When trigonal selenium (space group No. 154) is calculated with HSE06+D3(BJ), the calculated direct band gap is 1.989 eV. Experimentally, Se (β, P21/c) has a band gap of 1.74 eV.
When orthorhombic zinc diphosphide (space group No. 33) is calculated with DFT-LDA (remark: doubtful), the harmonic average of the effective mass of holes over crystal directions is 0.390 mₑ. Measurements on ZnP2 (P21/c) find a hole mass of 4.27 m_e (along a, exciton reflectivity and transmission spectra).